Simulation summary

## rhombohedral double perovskite La₂MnNiO₆
HSE06 results
computed widest gap near the Fermi level: 2.657 eV
computed gap between filled and empty levels: 2.657 eV
largest spin moment on one atom: 2.862 μB
measured: La2MnNiO6 (P21/c): band gap = 1.4 eV; La2MnNiO6 (double perovskite): ordered moment = 3 μB (ceramic, for Mn, neutron diffraction)

## perovskite SmScO₃
HLE16 results
net moment: 1.0 μB/atom